Calculated properties

Task: estimate the GGA-PBEsol result for perite (PbBiO₂Cl).
Answer: calculated direct gap Eg,dir 1.971 eV
Experiment gives it an optical gap of 2.45 eV (at an unstated temperature, by diffuse reflectance, on a powder).